Calculated properties

InIr3S5 [Pmn21] | DFT-r2SCAN | crystal density 9.19 g/cm3 | energy above the convex hull of competing phases 123 meV per atom | cohesive energy of the solid 4.70 eV atom⁻¹
GaMn₆ScSn₅ [P-6m2] | DFT-r2SCAN | formation energy per atom -0.18 eV atom⁻¹
F₆NaSb [R-3] | DFT-r2SCAN | calculated band gap 6.31 eV
BaGe₃Pt [I4mm] | DFT-r2SCAN | formation energy per atom -0.68 eV atom⁻¹
Au₂GaInSe₄ [I222] | DFT-HSE06 | calculated band gap 1.59 eV
RbAuCl2 [C2/m] | r2SCAN+rVV10 | crystal density 4.94 g/cm3 | energy above the convex hull of competing phases 81 meV per atom | cohesive energy of the solid 3.09 eV atom⁻¹
Co₉H [I4/mmm] | DFT-r2SCAN | lowest energy among non-FM spin configurations, referenced to FM 282 meV per magnetic atom
Be₃Fe₂Li [P6₃/mmc] | DFT-PBE | crystal density 4.40 g/cm3 | energy above the convex hull of competing phases 199 meV per atom | cohesive energy of the solid 3.78 eV atom⁻¹ | DOS at EF 0.40 per eV per atom
Hg₂PrTe₄Tl [P3m1] | r2SCAN+rVV10 | cell volume per atom 35.6 Å³ per atom
AgFeKSe₂ [I-4m2] | DFT-r2SCAN | net magnetization 0.00 μB per atom
HO₂Ti [Pmn2₁] | r2SCAN+U | crystal density 3.79 g/cm3
Bi₂Ni₃S₂ [F222] | DFT-r2SCAN | calculated band gap 0.00 eV; vs experiment: Bi2Ni3S2 (C2/m): band gap = 0 eV (a metal, no gap)